DFT results

B1 titanium monocarbide; GFN1-xTB (tight binding); longitudinal acoustic velocity (polycrystalline average) 9.516 km/s; polycrystalline shear wave velocity 5.255 km/s; ΘD (elastic) 814.6 K [lab value: longitudinal speed of sound 10.03 km/s (298 K), transverse speed of sound 6.1 km/s (ceramic, 96% dense, pulse-echo ultrasonic), Debye temperature 845 K (calorimetric, per gram-atom basis, average or preferred value, low-temperature heat capacity)]
NaCl-type tin(II) sulfide; GGA-PBE; longitudinal acoustic velocity (polycrystalline average) 4.438 km/s; polycrystalline shear wave velocity 2.572 km/s; ΘD (elastic) 289.5 K [lab value: SnS (Pnma): longitudinal speed of sound 3715 m/s, or 3.715 km/s (ultrasonic pulse echo), transverse speed of sound 1701 m/s (ultrasonic pulse echo); SnS (orthorhombic layer, Pnma): Debye temperature 300 K (calorimetric, three-dimensional Debye fit over narrow temperature range)]
Sr3AsBi (Pm-3m); PBE+D3(BJ); longitudinal acoustic velocity (polycrystalline average) 3.566 km/s; polycrystalline shear wave velocity 2.138 km/s; ΘD (elastic) 206.5 K
cubic La2Mn2O7 (Fd-3m), on the lattice of Y2Mn2O7; SevenNet-l3i5 (machine-learned potential); longitudinal acoustic velocity (polycrystalline average) 7.533 km/s; polycrystalline shear wave velocity 3.365 km/s; ΘD (elastic) 499.9 K
GeSe (Fm-3m), on the lattice of SnSe; MACE-MPA-0 (machine-learned potential); longitudinal acoustic velocity (polycrystalline average) 3.534 km/s; polycrystalline shear wave velocity 2.328 km/s; ΘD (elastic) 251.0 K
B2 cobalt monoaluminide, on the lattice of CoFe; EAM (force field); longitudinal acoustic velocity (polycrystalline average) 7.586 km/s; polycrystalline shear wave velocity 3.363 km/s; ΘD (elastic) 502.4 K [lab value: unstrained CoAl (Pm-3m): Debye temperature 630 K (calorimetric, adiabatic low-temperature calorimetry)]
cubic Fe2HfV (Fm-3m); GGA-PBEsol; longitudinal acoustic velocity (polycrystalline average) 5.095 km/s; polycrystalline shear wave velocity 2.336 km/s; ΘD (elastic) 332.4 K
cubic MoV2 (Fd-3m); PET-OMAD-S (machine-learned potential); longitudinal acoustic velocity (polycrystalline average) 6.168 km/s; polycrystalline shear wave velocity 2.908 km/s; ΘD (elastic) 406.5 K